[HSE06 hybrid DFT] BaSiB2O6 (R-3): static dielectric constant = 9
[r2SCAN meta-GGA] Ba5Ta4O15 (P-3m1): static dielectric constant = 39 [measured: static permittivity = 28 (powder, microwave resonator)]
[r2SCAN+rVV10] YNaS2 (R-3m): static dielectric constant = 12
[r2SCAN meta-GGA] Be2RbF5 (P321): static dielectric constant = 5
[r2SCAN meta-GGA] GeSi2O6 (P31): static dielectric constant = 5
[DFT (PBEsol)] TiMgLa2O6 (P21/m): static dielectric constant = 50 [measured: La(Mg0.5Ti0.5)O3 (alloy): static permittivity = 27.6 (ceramic, at 7.1 GHz)]
[HSE06 hybrid DFT] CuCsO2 (Cmcm): static dielectric constant = 7
[r2SCAN meta-GGA] Sc2Ba3O5S (P4/mmm): static dielectric constant = 26
[r2SCAN+rVV10] Mg3Si6P8 (P4332): static dielectric constant = 11
[r2SCAN meta-GGA] ilmenite-type MgGeO3 (R-3): static dielectric constant = 10 [measured: MgGeO3 (Pbca): static permittivity = 6.8 (polycrystal, microwave dielectric measurement)]
[r2SCAN meta-GGA] MgAc2O4 (I4/mmm): static dielectric constant = 35
[r2SCAN+rVV10] brannerite-type MgV2O6 (C2/m): static dielectric constant = 17